Simulation summary

We ran r²SCAN on Co2TiGa (Fm-3m, no. 225) and found that its formation energy is -0.51 eV/atom. When Co2TiGa (Fm-3m) is measured, the formation enthalpy is -0.5617 eV/atom (powder, 298 K, high-temperature direct synthesis calorimetry).
When Ho2Rh3In (R-3m, no. 166) is calculated with r²SCAN, the spin polarisation of the current, negative for the minority spin is 0.00 %, the lowest plasma frequency of any direction is 3.21 eV, the highest plasma frequency of any direction is 4.90 eV, the resistivity times mean free path is 15.9 10⁻¹⁶ Ω m², the resistivity times mean free path, along the best axis is 10.8 10⁻¹⁶ Ω m² and the resistivity times mean free path, along the worst axis is 20.9 10⁻¹⁶ Ω m².
We ran r2SCAN+rVV10 on BaEr2Te4 (Pnma, no. 62) (remark: 4f levels left out) and found that its calculated band gap is 1.02 eV.
We ran r2SCAN0 on Ba11Sr4MgO16 (I4/mmm, no. 139) and found that its density is 5.73 g/cm³ and its energy above competing phases is 103 meV/atom.
When MgHf2Pt2 (P4/mbm) is calculated with r²SCAN, the calculated band gap is 0.00 eV.
We ran r2SCAN+U (on a learned potential's structures, which DFT didn't relax again where its forces were small, with any size correction from that potential's own relaxations) on CuTi2O5 (C2/c, no. 15) (remark: here with no correction for the supercell's size) and found that its migration barrier for O by vacancies in all three directions is 1.41 eV.
When LaCu2Al3 (P6/mmm, no. 191) is calculated with r²SCAN, the volume is 17.6 Å³/atom.
When the (001) face of PbPo2 (I4/mcm, no. 140) is calculated with r2SCAN+rVV10, the work function is 3.77 eV.
We ran r²SCAN on Pd5GaP (P4/mmm, no. 123) and found that its volume is 14.8 Å³/atom.
When CuMgVO4 (Cmcm, no. 63) is calculated with an optimally tuned hybrid (PBE-based, with a spin-orbit correction), the calculated excess of the least direct gap over the band gap, by the optimally tuned hybrid is 0.19 eV.
We ran r²SCAN on Y3As2Te (I4/mmm, no. 139) and found that its formation energy is -1.74 eV/atom.
We ran r2SCAN+rVV10 on the (001) surface of AgAlP2S6 (C2) and found that its surface energy is 0.14 J/m2.
When an isolated Mg solute atom in D03 Ta3W is calculated with r²SCAN, the heat of solution of Mg is 1.08 eV, the heat of solution of Mg at saturation is 1.08 eV and the change of volume by one atom of Mg is 0.3 Å³.
We ran RPBE on the (131) face of FeCoB (Fmmm, no. 69) and found that its adsorption energy of H by RPBE is -0.50 eV, its adsorption energy of N by RPBE is -0.28 eV and its adsorption energy of H less that of N by RPBE is -0.222 eV.
When the (010) surface of LaMoO5 (P21/c) is calculated with r²SCAN, the ionization energy is 7.12 eV.
When the (110) face of Pd4SnSb (Pnma, no. 62) is calculated with r²SCAN (remark: perhaps lowered by a distortion), the surface energy is 0.89 J/m2.
When interstitial hydrogen (H(i)) in Zr2GeN (P63/mmc, no. 194) is calculated with r²SCAN, the binding energy of one added H atom is -0.39 eV, the volume that one added H atom takes up is 1.6 Å³ and the change of the cell's net moment with one H atom added is 0.00 μB.
When Er2MgS4 (Fd-3m, no. 227) is calculated with HSE06 (remark: 4f levels left out), the calculated least direct gap is 2.79 eV.
We ran r2SCAN+rVV10 on the (001) face of Sm2BiO2 (I4/mmm, no. 139) and found that its surface energy is 1.22 J/m2.
When HfSi2O6 (C2/c, no. 15) is calculated with HSE06, the calculated band gap is 7.45 eV.
When the (30-31) surface of TmNi3Ga2 (P6/mmm) is calculated with RPBE, the adsorption energy of H by RPBE is -0.53 eV.
When ZnNiGe2O6 (C2/c, no. 15) is calculated with HSE06, the formation energy is -1.64 eV/atom.
We ran r²SCAN on Ag7PbCr8Hf8S32 (Fmm2) and found that its density is 5.47 g/cm³, its energy above competing phases is 35 meV/atom, its cohesive energy is 4.68 eV/atom and its states at Fermi level is 0.21 per eV per atom.
We ran r²SCAN on PrPd2As2 (I4/mmm, no. 139) (remark: 4f moments left out) and found that its net magnetic moment is 0.00 μB/atom.